rhombohedral Ir7Ho2 (R-3m, #166) by PBE -> volume 17.6 Å³/atom
orthorhombic NbNSe (Pmmn, #59) by r2SCAN -> volume 19.4 Å³/atom
monoclinic Mn3KO6 (C2/m, #12) by r2SCAN -> volume 11.8 Å³/atom
orthorhombic PtK2As2 (Cmcm, #63), spin polarization neglected by r2SCAN -> volume 28.1 Å³/atom
ZnV2O4 (Fd-3m) by r2SCAN -> volume 10.4 Å³/atom; vs experiment: volume 10.62 Å³/atom (diffraction)
triclinic AuLi2F5 (P-1, #2) by r2SCAN -> volume 13.0 Å³/atom
α-HgNa by PBE -> volume 26.6 Å³/atom; vs experiment: volume 25.26 Å³/atom (diffraction)
monoclinic ZnMnO4H2 (Pm, #6) by r²SCAN+rVV10 -> volume 8.7 Å³/atom
CaF2 (P-62m) by PBE -> volume 12.7 Å³/atom; vs experiment: CaF2 (Fm-3m): volume 13.58 Å³/atom (diffraction)
monoclinic LiNH3Br (P2_1, #4) by optB86b-vdW -> volume 13.3 Å³/atom
trigonal Ta2NiEuBa2O9 (P-3m1, #164) by r²SCAN+U -> volume 13.3 Å³/atom
rhombohedral Zr3HfC3N (R3m, #160) by r2SCAN -> volume 12.7 Å³/atom
SrBi2O6 (P-31m) by HSE06 -> volume 15.9 Å³/atom; vs experiment: volume 15.77 Å³/atom (diffraction)
KMnO4 (P-4) by PBE -> volume 17.9 Å³/atom; vs experiment: KMnO4 (Pnma): volume 16.20 Å³/atom (diffraction)
trigonal NaC4 (P-3m1, #164) by r²SCAN+rVV10 -> volume 16.5 Å³/atom
YCo2Si2 (I4/mmm) by r2SCAN -> volume 14.4 Å³/atom